Computed values

formula, space group, theory, remark, result, observed
Cu2ZnSiTe2Se2, C2, DFT-r2SCAN, -, "lattice thermal conductivity along the a axis at 300 K from the Boltzmann transport equation with r2SCAN 5.55 W/(m·K); b-axis κ_l at T = 300 K obtained by solving the BTE with the r²SCAN functional 5.93 W/(m·K); lattice thermal conductivity along the c axis at 300 K (BTE, r2SCAN) 6.01 W/(m·K); phonon mean free path at 50% cumulative lattice thermal conductivity at 300 K (BTE, r2SCAN) 127.2 nm; lattice contribution to the thermal conductivity at 300 K (directional average, single isotope per element, r2SCAN + BTE) 5.81 W/(m·K); proportion of heat-carrying phonon scattering due to four-phonon interactions in an r2SCAN BTE calculation at 300 K 12.5 %", -
GeSeS, #14, r2SCAN+D4, -, "lattice thermal conductivity along the a axis at 300 K from the Boltzmann transport equation with r2SCAN 0.97 W/(m·K); b-axis κ_l at T = 300 K obtained by solving the BTE with the r²SCAN functional 2.24 W/(m·K); lattice thermal conductivity along the c axis at 300 K (BTE, r2SCAN) 3.94 W/(m·K); proportion of heat-carrying phonon scattering due to four-phonon interactions in an r2SCAN BTE calculation at 300 K 12.0 %; phonon mean free path at 50% cumulative lattice thermal conductivity at 300 K (BTE, r2SCAN) 27.0 nm; lattice contribution to the thermal conductivity at 300 K (directional average, single isotope per element, r2SCAN + BTE) 2.44 W/(m·K)", -
Sr2ZnWO6, I4/m, DFT-r2SCAN, -, "lattice thermal conductivity along the a axis at 300 K from the Boltzmann transport equation with r2SCAN 1.59 W/(m·K); b-axis κ_l at T = 300 K obtained by solving the BTE with the r²SCAN functional 1.59 W/(m·K); lattice thermal conductivity along the c axis at 300 K (BTE, r2SCAN) 1.95 W/(m·K); phonon mean free path at 50% cumulative lattice thermal conductivity at 300 K (BTE, r2SCAN) 1.3 nm; lattice contribution to the thermal conductivity at 300 K (directional average, single isotope per element, r2SCAN + BTE) 1.71 W/(m·K); proportion of heat-carrying phonon scattering due to four-phonon interactions in an r2SCAN BTE calculation at 300 K 17.6 %", -
pyrite-type MgSe₂, -, DFT-r2SCAN, -, "lattice thermal conductivity along the a axis at 300 K from the Boltzmann transport equation with r2SCAN 6.41 W/(m·K); b-axis κ_l at T = 300 K obtained by solving the BTE with the r²SCAN functional 6.41 W/(m·K); lattice thermal conductivity along the c axis at 300 K (BTE, r2SCAN) 6.41 W/(m·K); phonon mean free path at 50% cumulative lattice thermal conductivity at 300 K (BTE, r2SCAN) 38.0 nm; lattice contribution to the thermal conductivity at 300 K (directional average, single isotope per element, r2SCAN + BTE) 6.84 W/(m·K); proportion of heat-carrying phonon scattering due to four-phonon interactions in an r2SCAN BTE calculation at 300 K 8.9 %", -
Na₃VOS₃, #62, r2SCAN+rVV10, -, "lattice thermal conductivity along the a axis at 300 K from the Boltzmann transport equation with r2SCAN 2.00 W/(m·K); b-axis κ_l at T = 300 K obtained by solving the BTE with the r²SCAN functional 1.74 W/(m·K); lattice thermal conductivity along the c axis at 300 K (BTE, r2SCAN) 1.12 W/(m·K); phonon mean free path at 50% cumulative lattice thermal conductivity at 300 K (BTE, r2SCAN) 17.2 nm; lattice contribution to the thermal conductivity at 300 K (directional average, single isotope per element, r2SCAN + BTE) 1.63 W/(m·K); proportion of heat-carrying phonon scattering due to four-phonon interactions in an r2SCAN BTE calculation at 300 K 16.5 %", -
matlockite-type BaIF, #129, DFT-r2SCAN, -, "lattice thermal conductivity along the a axis at 300 K from the Boltzmann transport equation with r2SCAN 1.93 W/(m·K); b-axis κ_l at T = 300 K obtained by solving the BTE with the r²SCAN functional 1.93 W/(m·K); lattice thermal conductivity along the c axis at 300 K (BTE, r2SCAN) 1.03 W/(m·K); phonon mean free path at 50% cumulative lattice thermal conductivity at 300 K (BTE, r2SCAN) 7.6 nm; lattice contribution to the thermal conductivity at 300 K (directional average, single isotope per element, r2SCAN + BTE) 1.63 W/(m·K); proportion of heat-carrying phonon scattering due to four-phonon interactions in an r2SCAN BTE calculation at 300 K 16.5 %", -
Cu₂GaAlS₄ (copper gallium aluminum sulfide), #82, DFT-r2SCAN, -, "lattice thermal conductivity along the a axis at 300 K from the Boltzmann transport equation with r2SCAN 8.31 W/(m·K); b-axis κ_l at T = 300 K obtained by solving the BTE with the r²SCAN functional 8.31 W/(m·K); lattice thermal conductivity along the c axis at 300 K (BTE, r2SCAN) 7.88 W/(m·K); phonon mean free path at 50% cumulative lattice thermal conductivity at 300 K (BTE, r2SCAN) 285.5 nm; lattice contribution to the thermal conductivity at 300 K (directional average, single isotope per element, r2SCAN + BTE) 8.20 W/(m·K); proportion of heat-carrying phonon scattering due to four-phonon interactions in an r2SCAN BTE calculation at 300 K 13.0 %", -
intermetallic Ba₃Sn₂, #96, DFT-r2SCAN, -, "lattice thermal conductivity along the a axis at 300 K from the Boltzmann transport equation with r2SCAN 0.72 W/(m·K); b-axis κ_l at T = 300 K obtained by solving the BTE with the r²SCAN functional 0.72 W/(m·K); lattice thermal conductivity along the c axis at 300 K (BTE, r2SCAN) 0.71 W/(m·K); phonon mean free path at 50% cumulative lattice thermal conductivity at 300 K (BTE, r2SCAN) 17.9 nm; lattice contribution to the thermal conductivity at 300 K (directional average, single isotope per element, r2SCAN + BTE) 0.72 W/(m·K); proportion of heat-carrying phonon scattering due to four-phonon interactions in an r2SCAN BTE calculation at 300 K 7.0 %", -
alpha-Al2O3, R-3c, DFT-r2SCAN, -, "lattice thermal conductivity along the a axis at 300 K from the Boltzmann transport equation with r2SCAN 34.67 W/(m·K); b-axis κ_l at T = 300 K obtained by solving the BTE with the r²SCAN functional 34.67 W/(m·K); lattice thermal conductivity along the c axis at 300 K (BTE, r2SCAN) 38.19 W/(m·K); phonon mean free path at 50% cumulative lattice thermal conductivity at 300 K (BTE, r2SCAN) 49.4 nm; lattice contribution to the thermal conductivity at 300 K (directional average, single isotope per element, r2SCAN + BTE) 35.90 W/(m·K); proportion of heat-carrying phonon scattering due to four-phonon interactions in an r2SCAN BTE calculation at 300 K 3.2 %", "thermal conductivity = 0.3 W/(cm K), or 30 W/(m K) (corundum, in the basal plane, 298 K), thermal conductivity = 0.4 W/(cm K) (sapphire, single crystal, along c, 300 K)"
In₆S₇ (indium sulfide), #11, DFT-r2SCAN, -, "lattice thermal conductivity along the a axis at 300 K from the Boltzmann transport equation with r2SCAN 0.56 W/(m·K); b-axis κ_l at T = 300 K obtained by solving the BTE with the r²SCAN functional 1.03 W/(m·K); lattice thermal conductivity along the c axis at 300 K (BTE, r2SCAN) 0.44 W/(m·K); phonon mean free path at 50% cumulative lattice thermal conductivity at 300 K (BTE, r2SCAN) 2.9 nm; lattice contribution to the thermal conductivity at 300 K (directional average, single isotope per element, r2SCAN + BTE) 0.68 W/(m·K); proportion of heat-carrying phonon scattering due to four-phonon interactions in an r2SCAN BTE calculation at 300 K 17.0 %", -
Nd₂Mo₄O₁₅ (neodymium molybdenum oxide), #2, DFT-r2SCAN, -, "lattice thermal conductivity along the a axis at 300 K from the Boltzmann transport equation with r2SCAN 0.90 W/(m·K); b-axis κ_l at T = 300 K obtained by solving the BTE with the r²SCAN functional 0.85 W/(m·K); lattice thermal conductivity along the c axis at 300 K (BTE, r2SCAN) 0.71 W/(m·K); phonon mean free path at 50% cumulative lattice thermal conductivity at 300 K (BTE, r2SCAN) 2.9 nm; lattice contribution to the thermal conductivity at 300 K (directional average, single isotope per element, r2SCAN + BTE) 0.82 W/(m·K); proportion of heat-carrying phonon scattering due to four-phonon interactions in an r2SCAN BTE calculation at 300 K 33.4 %", -
Mg2HgZnS4, I-42m, DFT-r2SCAN, -, "lattice thermal conductivity along the a axis at 300 K from the Boltzmann transport equation with r2SCAN 4.36 W/(m·K); b-axis κ_l at T = 300 K obtained by solving the BTE with the r²SCAN functional 4.36 W/(m·K); lattice thermal conductivity along the c axis at 300 K (BTE, r2SCAN) 2.94 W/(m·K); phonon mean free path at 50% cumulative lattice thermal conductivity at 300 K (BTE, r2SCAN) 36.4 nm; lattice contribution to the thermal conductivity at 300 K (directional average, single isotope per element, r2SCAN + BTE) 3.97 W/(m·K); proportion of heat-carrying phonon scattering due to four-phonon interactions in an r2SCAN BTE calculation at 300 K 25.3 %", -
ordered Mg₀.₂₅Cd₀.₇₅Te, #38, r2SCAN+rVV10, -, "lattice thermal conductivity along the a axis at 300 K from the Boltzmann transport equation with r2SCAN 4.15 W/(m·K); b-axis κ_l at T = 300 K obtained by solving the BTE with the r²SCAN functional 3.69 W/(m·K); lattice thermal conductivity along the c axis at 300 K (BTE, r2SCAN) 3.93 W/(m·K); phonon mean free path at 50% cumulative lattice thermal conductivity at 300 K (BTE, r2SCAN) 106.5 nm; lattice contribution to the thermal conductivity at 300 K (directional average, single isotope per element, r2SCAN + BTE) 3.97 W/(m·K); proportion of heat-carrying phonon scattering due to four-phonon interactions in an r2SCAN BTE calculation at 300 K 31.2 %", -
Al₁₁O₁₅N, #1, DFT-r2SCAN, -, "lattice thermal conductivity along the a axis at 300 K from the Boltzmann transport equation with r2SCAN 29.30 W/(m·K); b-axis κ_l at T = 300 K obtained by solving the BTE with the r²SCAN functional 29.19 W/(m·K); lattice thermal conductivity along the c axis at 300 K (BTE, r2SCAN) 27.02 W/(m·K); phonon mean free path at 50% cumulative lattice thermal conductivity at 300 K (BTE, r2SCAN) 137.6 nm; lattice contribution to the thermal conductivity at 300 K (directional average, single isotope per element, r2SCAN + BTE) 28.50 W/(m·K); proportion of heat-carrying phonon scattering due to four-phonon interactions in an r2SCAN BTE calculation at 300 K 2.2 %", -
AgMg2InS4, Cm, DFT-r2SCAN, -, "lattice thermal conductivity along the a axis at 300 K from the Boltzmann transport equation with r2SCAN 1.27 W/(m·K); b-axis κ_l at T = 300 K obtained by solving the BTE with the r²SCAN functional 2.55 W/(m·K); lattice thermal conductivity along the c axis at 300 K (BTE, r2SCAN) 1.72 W/(m·K); phonon mean free path at 50% cumulative lattice thermal conductivity at 300 K (BTE, r2SCAN) 6.7 nm; lattice contribution to the thermal conductivity at 300 K (directional average, single isotope per element, r2SCAN + BTE) 1.83 W/(m·K); proportion of heat-carrying phonon scattering due to four-phonon interactions in an r2SCAN BTE calculation at 300 K 27.6 %", -
Pb₂O₃ (lead oxide), #14, DFT-r2SCAN, -, "lattice thermal conductivity along the a axis at 300 K from the Boltzmann transport equation with r2SCAN 1.79 W/(m·K); b-axis κ_l at T = 300 K obtained by solving the BTE with the r²SCAN functional 2.14 W/(m·K); lattice thermal conductivity along the c axis at 300 K (BTE, r2SCAN) 2.06 W/(m·K); phonon mean free path at 50% cumulative lattice thermal conductivity at 300 K (BTE, r2SCAN) 17.4 nm; lattice contribution to the thermal conductivity at 300 K (directional average, single isotope per element, r2SCAN + BTE) 1.99 W/(m·K); proportion of heat-carrying phonon scattering due to four-phonon interactions in an r2SCAN BTE calculation at 300 K 8.5 %", -
Er₂CTe, #194, r2SCAN+rVV10, "without scattering by electrons; metallic, and in good metals electrons carry most of the heat; the lattice part leaves out scattering by electrons, so may be too high", "lattice thermal conductivity along the a axis at 300 K from the Boltzmann transport equation with r2SCAN 8.28 W/(m·K); b-axis κ_l at T = 300 K obtained by solving the BTE with the r²SCAN functional 8.28 W/(m·K); lattice thermal conductivity along the c axis at 300 K (BTE, r2SCAN) 7.79 W/(m·K); lattice contribution to the thermal conductivity at 300 K (directional average, single isotope per element, r2SCAN + BTE) 8.62 W/(m·K); largest principal value of the r2SCAN BTE lattice thermal conductivity tensor at 300 K 8.28 W/(m·K)", -
Sr₃GeN₃, #148, DFT-r2SCAN, -, "lattice thermal conductivity along the a axis at 300 K from the Boltzmann transport equation with r2SCAN 4.94 W/(m·K); b-axis κ_l at T = 300 K obtained by solving the BTE with the r²SCAN functional 4.94 W/(m·K); lattice thermal conductivity along the c axis at 300 K (BTE, r2SCAN) 4.39 W/(m·K); phonon mean free path at 50% cumulative lattice thermal conductivity at 300 K (BTE, r2SCAN) 57.1 nm; lattice contribution to the thermal conductivity at 300 K (directional average, single isotope per element, r2SCAN + BTE) 4.78 W/(m·K); proportion of heat-carrying phonon scattering due to four-phonon interactions in an r2SCAN BTE calculation at 300 K 4.3 %", -
ordered AlSb₀.₅P₀.₅, #122, r2SCAN+rVV10, -, "lattice thermal conductivity along the a axis at 300 K from the Boltzmann transport equation with r2SCAN 32.69 W/(m·K); b-axis κ_l at T = 300 K obtained by solving the BTE with the r²SCAN functional 32.69 W/(m·K); lattice thermal conductivity along the c axis at 300 K (BTE, r2SCAN) 30.23 W/(m·K); phonon mean free path at 50% cumulative lattice thermal conductivity at 300 K (BTE, r2SCAN) 544.0 nm; lattice contribution to the thermal conductivity at 300 K (directional average, single isotope per element, r2SCAN + BTE) 32.25 W/(m·K); proportion of heat-carrying phonon scattering due to four-phonon interactions in an r2SCAN BTE calculation at 300 K 7.5 %", -
SrPdTeO₆, #149, r2SCAN+rVV10, -, "lattice thermal conductivity along the a axis at 300 K from the Boltzmann transport equation with r2SCAN 12.34 W/(m·K); b-axis κ_l at T = 300 K obtained by solving the BTE with the r²SCAN functional 12.34 W/(m·K); lattice thermal conductivity along the c axis at 300 K (BTE, r2SCAN) 5.05 W/(m·K); phonon mean free path at 50% cumulative lattice thermal conductivity at 300 K (BTE, r2SCAN) 34.4 nm; lattice contribution to the thermal conductivity at 300 K (directional average, single isotope per element, r2SCAN + BTE) 10.06 W/(m·K); proportion of heat-carrying phonon scattering due to four-phonon interactions in an r2SCAN BTE calculation at 300 K 4.0 %", -
K₂ThMo₃O₁₂ (potassium thorium molybdenum oxide), #15, DFT-r2SCAN, -, "lattice thermal conductivity along the a axis at 300 K from the Boltzmann transport equation with r2SCAN 0.90 W/(m·K); b-axis κ_l at T = 300 K obtained by solving the BTE with the r²SCAN functional 0.75 W/(m·K); lattice thermal conductivity along the c axis at 300 K (BTE, r2SCAN) 1.41 W/(m·K); phonon mean free path at 50% cumulative lattice thermal conductivity at 300 K (BTE, r2SCAN) 7.2 nm; lattice contribution to the thermal conductivity at 300 K (directional average, single isotope per element, r2SCAN + BTE) 0.99 W/(m·K); proportion of heat-carrying phonon scattering due to four-phonon interactions in an r2SCAN BTE calculation at 300 K 17.8 %", -
CdInSbTe, R3m, r2SCAN+rVV10, -, "lattice thermal conductivity along the a axis at 300 K from the Boltzmann transport equation with r2SCAN 5.42 W/(m·K); b-axis κ_l at T = 300 K obtained by solving the BTE with the r²SCAN functional 5.42 W/(m·K); lattice thermal conductivity along the c axis at 300 K (BTE, r2SCAN) 5.07 W/(m·K); phonon mean free path at 50% cumulative lattice thermal conductivity at 300 K (BTE, r2SCAN) 106.7 nm; lattice contribution to the thermal conductivity at 300 K (directional average, single isotope per element, r2SCAN + BTE) 5.36 W/(m·K); proportion of heat-carrying phonon scattering due to four-phonon interactions in an r2SCAN BTE calculation at 300 K 25.7 %", -
scheelite-type BaWO4, I41/a, DFT-r2SCAN, -, "lattice thermal conductivity along the a axis at 300 K from the Boltzmann transport equation with r2SCAN 2.64 W/(m·K); b-axis κ_l at T = 300 K obtained by solving the BTE with the r²SCAN functional 2.64 W/(m·K); lattice thermal conductivity along the c axis at 300 K (BTE, r2SCAN) 2.23 W/(m·K); phonon mean free path at 50% cumulative lattice thermal conductivity at 300 K (BTE, r2SCAN) 20.4 nm; lattice contribution to the thermal conductivity at 300 K (directional average, single isotope per element, r2SCAN + BTE) 2.51 W/(m·K); proportion of heat-carrying phonon scattering due to four-phonon interactions in an r2SCAN BTE calculation at 300 K 9.4 %", "thermal conductivity = 2.324 W/(m K) (single crystal, in the basal plane, 323.15 K, laser flash diffusivity with measured specific heat and density), thermal conductivity = 2.256 W/(m K) (single crystal, along c, 323.15 K, laser flash diffusivity with measured specific heat and density)"
LiGaGeO4, Imma, DFT-r2SCAN, -, "lattice thermal conductivity along the a axis at 300 K from the Boltzmann transport equation with r2SCAN 21.22 W/(m·K); b-axis κ_l at T = 300 K obtained by solving the BTE with the r²SCAN functional 16.93 W/(m·K); lattice thermal conductivity along the c axis at 300 K (BTE, r2SCAN) 17.96 W/(m·K); phonon mean free path at 50% cumulative lattice thermal conductivity at 300 K (BTE, r2SCAN) 94.8 nm; lattice contribution to the thermal conductivity at 300 K (directional average, single isotope per element, r2SCAN + BTE) 19.14 W/(m·K); proportion of heat-carrying phonon scattering due to four-phonon interactions in an r2SCAN BTE calculation at 300 K 2.7 %", -